Calculated properties

According to LDA+U+SOC, MgGd3O in Pm-3m, cubic (remark: not the ground state) has a net magnetic moment of 4.38 μB per atom.
According to PBEsol+SOC, HfRuCoSi in F-43m, cubic has a net magnetic moment of 0.24 μB per atom.
According to optB88-vdW, NbVCN in P-6m2, hexagonal has a net magnetic moment of 0.13 μB per atom.
At the r²SCAN level, LaMn2O6 in P-31m, trigonal shows a net magnetic moment of 0.56 μB per atom.
According to SCAN, V3MoSe2Te6 in P3m1 (on the lattice of W3MoSe2Te6) has a net magnetic moment of 0.26 μB per atom.
According to Hartree-Fock, alpha-O in C2/m (at 6 GPa) has a net magnetic moment of 1.00 μB per atom.
At the PBEsol level, La2RuAlO6 in R-3 shows a net magnetic moment of 0.10 μB per atom.
At the PBEsol+SOC level, Pb2VO4 in I4/mmm, tetragonal shows a net magnetic moment of 0.14 μB per atom.
According to MS-PBEl, Fe3PdP in Pm-3m, cubic has a net magnetic moment of 1.59 μB per atom.
According to PBEsol, TmAgSe2 in P-42_1m, tetragonal has a net magnetic moment of 0.47 μB per atom.
At the r2SCAN+D3(BJ) level, WVS3Se in P3m1, trigonal ((0001) in-plane biaxial strain of +1%) shows a net magnetic moment of 0.16 μB per atom.
According to LDA (VWN), VNi2Si2 in I4/mmm, tetragonal has a net magnetic moment of 0.13 μB per atom.
At the PBEsol+U level, LiCo2GaS4 in I-42m, tetragonal shows a net magnetic moment of 0.00 μB per atom.
At the PBEsol level, Pr2Cu2GeSn in P-6m2, hexagonal shows a net magnetic moment of 0.70 μB per atom.
According to OFR2, Co3CuAl2 in P4mm, tetragonal ((001) in-plane biaxial strain of +3%) has a net magnetic moment of 0.45 μB per atom.
At the r2SCAN+rVV10 level, copper metasilicate (CuSiO3) in Pmma, orthorhombic ((001) in-plane biaxial strain of -0.5%) (remark: not the ground state) shows a net magnetic moment of 0.20 μB per atom.
According to PBEsol, Zr2Co2Ag in Immm, orthorhombic ((001) in-plane biaxial strain of +1.5%) has a net magnetic moment of 0.09 μB per atom.
According to PBEsol, NiCrF6 in R-3, rhombohedral has a net magnetic moment of 0.00 μB per atom.
At the WC level, CsCl-type cobalt monosilicide shows a net magnetic moment of 0.26 μB per atom.
At the HISS level, Pr2Sn2O5S2 in I4/mmm, tetragonal (constrained to the Pr2Ti2O5S2 lattice) shows a net magnetic moment of 0.36 μB per atom.
At the r²SCAN level, NaNiCl3 in R-3, rhombohedral shows a net magnetic moment of 0.40 μB per atom.
At the r2SCAN-L level, Ca2MgVO4 in Cmmm, orthorhombic (remark: not the ground state) shows a net magnetic moment of 0.38 μB per atom.
According to PBEsol, molybdenum trifluoride (MoF3) in R-3c, rhombohedral (remark: not the ground state) has a net magnetic moment of 0.75 μB per atom.
According to PBEsol, VNb in Fd-3m, cubic (constrained to the TaNb lattice) (remark: doubtful) has a net magnetic moment of 0.13 μB per atom.
At the PBEsol level, CrCu3TeSe3 in R3m shows a net magnetic moment of 0.12 μB per atom.
At the HSE06 level, Ti3NbN4 in Pmm2 shows a net magnetic moment of 0.33 μB per atom.
According to r²SCAN, Fe3Si in I4/mmm has a net magnetic moment of 1.64 μB per atom. In the lab, Fe3Si (D0_3 (AlFe3 type), Fm-3m) shows a saturation moment per atom of 1.21 μB (6.5 K).
According to r2SCAN+rVV10, D03 Fe3Ge ((110) in-plane biaxial strain of +1%) has a net magnetic moment of 1.80 μB per atom. Experimentally, unstrained Fe3Ge (Fm-3m) has a saturation moment per atom of 1.323 μB (saturation magnetisation).
According to PBEsol+SOC, BaSrCrTaO6 in F-43m (at 8 GPa) (remark: not the ground state) has a net magnetic moment of 0.30 μB per atom.
At the HSE06 level, Ba2CrTaSO5 in I4mm, tetragonal (remark: not the ground state) shows a net magnetic moment of 0.30 μB per atom.
At the LDA level, CrNb2CN2 in Immm shows a net magnetic moment of 0.00 μB per atom.
According to PBEsol, Pt7Ni2 in P-31m, trigonal has a net magnetic moment of 0.36 μB per atom.